Calculated properties

Al2GaScO6 (R3) by PBEsol → volume 9.4 Å³/atom
SnZn4SeTe4 (Cm) by LDA (remark: doubtful) → volume 24.7 Å³/atom
Nb2TiPdSi4 (Pm) by PET-OMat-S (machine-learned potential) → volume 15.3 Å³/atom
YSc2AlN4 (I-4m2) by r2SCAN → volume 11.7 Å³/atom
ZrTaCN (P4/mmm) by PBEsol → volume 11.4 Å³/atom
ordered Ta0.5Nb0.5C (R-3m), +1.5% biaxial strain in the (0001) plane by LDA → volume 10.9 Å³/atom
BiSb3Te6 (C2/m) by PBE+D3(BJ) → volume 32.0 Å³/atom
wurtzite ZnS (P63mc) by PBEsol → volume 19.7 Å³/atom; vs observed: volume 19.81 Å³/atom (diffraction)
SbTaSe4 (Cmmm) by PBE → volume 27.8 Å³/atom
ZrSi5C6 (R3) by PET-OMAD-S (machine-learned potential) → volume 11.2 Å³/atom
AlLaO3 (P63/mmc) by PBE → volume 14.0 Å³/atom; vs observed: AlLaO3 (Pm-3m): volume 11.08 Å³/atom (diffraction)
LuLaO3 (P3m1), +1.5% biaxial strain in the (0001) plane by MACE-MPA-0 (machine-learned potential) → volume 14.9 Å³/atom
oP10-FeB4 by PBEsol → volume 7.0 Å³/atom; vs observed: volume 7.28 Å³/atom (diffraction)
ordered Sn0.125Ge0.625Si0.25 (R3m) by PBE → volume 24.3 Å³/atom
ordered Mg0.5Cd0.5Ga2O4 (F-43m), +1% biaxial strain in the (001) plane by PBE → volume 11.5 Å³/atom
MoSiC2 (P-4m2) by PET-MAD-S 1.6 (machine-learned potential) → volume 11.7 Å³/atom